Calculated properties

DFT (PBEsol) run on AlSiCN [P3m1], biaxial ε_∥ = -3%, (11-20) plane finished: softest optical mode frequency at q = 0 (negative if unstable) = 238.8 cm⁻¹, average lattice thermal conductivity at room temperature = 342.3 W/m·K, in-plane (⊥ c) lattice thermal conductivity at room temperature = 384.5 W/m·K, phonon thermal conductivity along the c-axis at room temperature = 257.8 W/m·K, mean κ_lat of the monoisotopic crystal at room temperature = 355.3 W/m·K
r2SCAN meta-GGA run on InHOSe [P2₁/m] finished: ε(0) = 10
HSE06 hybrid DFT run on BaSb2Te4 [R-3m] finished: calculated band gap = 0.7 eV
HSE06 hybrid DFT run on BaPdAgIn [R3m] finished: density of states within about 0.2 eV of the Fermi energy = 0.431 states/eV per atom, Fermi velocity averaged over the Fermi surface = 7.043 10⁵ m/s
PET-MAD-S 1.6 (machine-learned potential) run on Ga3N2As [P3m1], -1% biaxial strain in the (10-10) plane finished: total energy per atom referenced to zero strain = 2.054 meV/atom, mean biaxial stress (tension positive) = -2.343 GPa
MACE-MPA-0 (machine-learned potential) run on Rh₂ZnAl [P4/mmm] finished: cell volume per atom = 14 Å³ per atom
SevenNet-l3i5 (machine-learned potential) run on Cu₃AsTe₂Se₂ [C2], uniaxial [001] strain of +2% finished: total energy per atom referenced to zero strain = 0.786 meV/atom, uniaxial stress (tension positive) = 0.536 GPa
DFT (PBEsol) run on γ-TiCu, biaxial ε_∥ = +1.2%, (100) plane finished: cell volume per atom = 14 Å³ per atom [measured: unstrained TiCu (P4/nmm): volume = 14.22 Å³/atom (diffraction)]
DFT (PBEsol) run on NaAlH₂ [Cmcm] finished: formation energy from the elements = -0.1 eV/atom
DFT (PBEsol) run on Ba₂N₂F [C2/c], biaxial ε_∥ = +2%, (001) plane (remark: without LO-TO splitting) finished: highest optical phonon frequency at Γ = 1320 cm⁻¹
B3LYP run on SrPbTe2 [R-3m] finished: calculated min. direct gap = 2.593 eV
DFT-LDA run on 1T-niobium(IV) selenide [P-3m1], applied [11-20]–[0001] shear of +3.6% finished: calculated band gap = 0.0 eV [measured: unstrained NbSe2 (P63/mmc): band gap = 0 eV (a metal, no gap)]
HSE06 hybrid DFT run on CdZn₃S₃Te [Cm] finished: average distance from S to its 4 nearest neighbors = 2.433 angstrom
r2SCAN meta-GGA run on TiGe3C4 [R3m] finished: electron effective mass m* = 0.67 m0
r2SCAN meta-GGA run on YScO4 [Cm], +2% biaxial strain in the (010) plane (remark: without LO-TO splitting) finished: highest optical phonon frequency at Γ = 915 cm⁻¹
r2SCAN meta-GGA run on BeCu₂Br₂Cl₂ [Fmm2] finished: hole effective mass (harmonic mean over directions) = 1.599 m0, maximum phonon frequency at Γ (simulation cell) = 532.4 cm⁻¹, mixing energy relative to BeCu₂Cl₄ and BeCu₂Br₄ in the I-42m structure = 2.273 meV/atom
r2SCAN meta-GGA run on Ge₂Sn₅Si [Cmm2], biaxial ε_∥ = -3%, (001) plane finished: density of states within about 0.2 eV of the Fermi energy = 0.069 states/eV per atom, total energy per atom referenced to zero strain = 16.46 meV/atom, mean biaxial stress (tension positive) = -2.957 GPa
PET-OMAD-S (machine-learned potential) run on Hf2ZnCu [P4/mmm] finished: elastic stiffness coefficient c44 = 64.55 GPa, Poisson's ratio (Hill) = 0.366, isotropic aggregate V_P = 3.769 km/s, isotropic aggregate V_S = 1.732 km/s, θ_D from elastic constants = 226.6 K
MS-PBEl run on Ga2AlAsSb2 [P3m1] finished: formation energy from the elements = -0.2 eV/atom
HSE12 run on ScPtCuIn [F-43m], at the lattice parameters of ScPtPdIn finished: calculated band gap = 0.0 eV
rev-vdW-DF2 run on Nb2Pt [P4/nmm] finished: density of states within about 0.2 eV of the Fermi energy = 0.821 states/eV per atom
DFT (PBEsol) run on Rb₂LiBi [Cmcm] (remark: without LO-TO splitting) finished: highest optical phonon frequency at Γ = 407 cm⁻¹
r2SCAN meta-GGA run on HP-Bi2O3 [P31c], +0.8% biaxial strain in the (10-10) plane finished: total energy per atom referenced to zero strain = 0.605 meV/atom, mean biaxial stress (tension positive) = 0.731 GPa
B1WC run on Bi₂TlO₄F [C2/m] finished: calculated min. direct gap = 2.734 eV
MACE-MPA-0 (machine-learned potential) run on Ca₂CuO₄ [I4/mmm] finished: Hill shear modulus = 58.08 GPa, aggregate Young's modulus Y (VRH) = 149.7 GPa, elastic stiffness coefficient c11 = 196.6 GPa, elastic stiffness coefficient c12 = 58.44 GPa, elastic stiffness coefficient c13 = 81.21 GPa, elastic stiffness coefficient c33 = 239.3 GPa
rSCAN run on MnAl2 [P6/mmm] (remark: not the ground state) finished: magnetic moment per atom = 1.0 Bohr magnetons per atom
B3PW91 run on ErNbAl₄ [F-43m] finished: magnetic moment per atom = 0.5 Bohr magnetons per atom
sX-LDA run on 2H-SnS2 [P-3m1] finished: calculated band gap = 1.9 eV [measured: band gap = 2.28 eV (single crystal, XPS and inverse photoemission)]
PET-OMat-S+D3(BJ) (machine-learned potential) run on zinc telluride (ZnTe) [F-43m] finished: cell volume per atom = 28 Å³ per atom [measured: volume = 28.22 Å³/atom (diffraction)]
optB86b-vdW run on ZnNS3 [C2/m] (remark: doubtful: it includes the strain energy of another functional's geometry) finished: formation energy from the elements = 0.0 eV/atom
DFT-LDA run on Rb2CaCl2I2 [I4/mmm] finished: cell volume per atom = 35 Å³ per atom
HSE06 hybrid DFT run on ditantalum pentoxide (Ta₂O₅) [Cmmm], applied [100]–[010] shear of +3.6% finished: calculated min. direct gap = 4.355 eV [measured: unstrained Ta2O5 (Amm2): band gap = 4.0 eV (powder, diffuse reflectance)]